{"compound": "zincblende SiGe", "system": "-0.8% biaxial strain in the (110) plane", "method": "DFT (PBE)", "mean atomic volume [Å^3/atom]": 21.7}
{"compound": "Ba3Si4", "space_group": "P42/mnm", "system": "+1.5% biaxial strain in the (110) plane", "method": "PET-MAD-S 1.6+D3(BJ) (machine-learned potential)", "mean atomic volume [Å^3/atom]": 30.7}
{"compound": "HgZnS2", "space_group": "R3m, #160", "system": "-0.8% biaxial strain in the (11-20) plane", "method": "DFT (PBEsol)", "mean atomic volume [Å^3/atom]": 22.0}
{"compound": "Co4B3", "space_group": "C2/c", "method": "DFT (PBEsol)", "mean atomic volume [Å^3/atom]": 8.0}
{"compound": "ScAlN2", "space_group": "Pna21", "method": "DFT (PBE)", "mean atomic volume [Å^3/atom]": 12.4}
{"compound": "RhSn", "space_group": "P63/mmc, #194", "method": "DFT (PBE)", "mean atomic volume [Å^3/atom]": 19.6, "lab value": "RhSn (P213): volume = 16.90 Å³/atom (diffraction)"}
{"compound": "wurtzite InAs", "space_group": "P63mc", "method": "DFT (PBEsol)", "mean atomic volume [Å^3/atom]": 28.1, "lab value": "InAs (F-43m): volume = 27.79 Å³/atom (diffraction)"}
{"compound": "TaSiC2", "space_group": "P3m1, #156", "method": "SCAN", "mean atomic volume [Å^3/atom]": 12.2}